{"formula": "NbS", "sg": "R-3m", "xc": "r2SCAN", "mean atomic volume [A^3/atom]": 16, "experiment": "NbS (P-6m2): volume 15.55 Å³/atom (diffraction)"}
{"formula": "antifluorite magnesium germanide", "sg": "#225", "xc": "r2SCAN+rVV10", "total magnetic moment per atom [μB/atom]": 0.0}
{"formula": "YPaOs₂Ge₄", "sg": "#71", "xc": "r2SCAN", "mean atomic volume [A^3/atom]": 19}
{"formula": "2H-PbI2", "sg": "P-3m1", "xc": "a fit to the RPA's screening (on r2SCAN's bands)", "range-separation parameter μ [Å⁻¹]": 1.11}
{"formula": "AlSiSe₃", "sg": "#162", "xc": "r2SCAN+D4", "D_calc [g cm⁻³]": 4.23, "energy above the lowest-energy combination of other phases [meV/atom]": 2}
{"formula": "Al₂BC", "sg": "#166", "xc": "PBEsol", "PBEsol temperature derivative of pressure at constant volume and 300 K [MPa/K]": 5.94}
{"formula": "MoPtAl", "sg": "#216", "xc": "r2SCAN", "fraction of incident solar radiation absorbed by a flat surface [%]": 47, "LSPR quality factor −ε′/ε″ (λ = 633 nm)": 0.00, "reflectance at 633 nm [%]": 54, "visible light transmittance of a film 10 nm thick [%]": 12}
{"formula": "Be₂GeF₆", "sg": "#5", "xc": "HSE06", "theoretical smallest valence-to-conduction band separation at the same k-point [eV]": 6.75}
{"formula": "MgPd₆Pb", "sg": "#225", "xc": "r2SCAN", "phonon-limited resistivity at 300 K along the most conductive direction (r2SCAN) [μΩ·cm]": 17.79, "resistivity ratio of the least conductive to the most conductive direction at the r2SCAN level": 1, "phonon-limited resistivity at 77 K from the Ziman formula (r2SCAN) [μΩ·cm]": 3.49, "r2SCAN phonon-limited TCR at 300 K [% per K]": 0.35, "Drude relaxation time at 300 K [fs]": 16.9, "unscreened plasma frequency ωp from the r²SCAN functional [eV]": 4.04}
{"formula": "Nb₂Se₃", "sg": "#11", "xc": "r2SCAN", "mean atomic volume [A^3/atom]": 21, "experiment": "volume 20.02 Å³/atom (diffraction)"}
{"formula": "Re2Cu8Al5", "sg": "I4/mmm", "case": "wavelength: 633, thickness: 10", "xc": "r2SCAN+rVV10", "lowest plasma energy ħω_p over all polarisations [eV]": 1.96, "reflectance at 633 nm [%]": 56, "LSPR quality factor −ε′/ε″ (λ = 633 nm)": 0.33, "L* value": 75, "CIELAB a*": 6, "CIELAB b*": 4}
{"formula": "InAlO₃", "sg": "#194", "xc": "a calculation of effective masses (r2SCAN on HSE06's structure, without spin-orbit coupling)", "smallest principal effective mass of holes [m₀]": 1.19, "effective hole mass mh* along the direction of largest mass [m₀]": 3.05, "splitting between the top two valence bands at the VBM [eV]": 0.52, "minimum vertical separation between the two lowest conduction bands near the CBM (r2SCAN) [eV]": 1.46, "minimum energy spacing between the highest and second-highest valence bands near the band edge [eV]": 0.12}
{"formula": "KCu₂Se₂", "sg": "#139", "xc": "r2SCAN+rVV10", "D_calc [g cm⁻³]": 5.15, "energy above the lowest-energy combination of other phases [meV/atom]": -42, "cohesive energy Ec [eV per atom]": 3.56, "N(EF) [per eV per atom]": 0.50}
{"formula": "Y₂Th₃MoO₁₂", "sg": "#125", "xc": "r2SCAN", "E_f [eV per atom]": -3.7}
{"formula": "PdAg2", "sg": "I4/mmm", "xc": "PBEsol", "resistivity of a square wire of width 8 nm at 300 K [μΩ·cm]": 11.4}
{"formula": "Ca₅Pb₃", "sg": "#193", "xc": "r2SCAN", "fraction of incident solar radiation absorbed by a flat surface [%]": 54, "LSPR quality factor −ε′/ε″ (λ = 633 nm)": 0.00, "reflectance at 633 nm [%]": 46, "visible light transmittance of a film 10 nm thick [%]": 30, "reflectance contrast between polarisations at 633 nm [points]": 9, "intermediate principal plasma energy normalized to the largest": 0.46}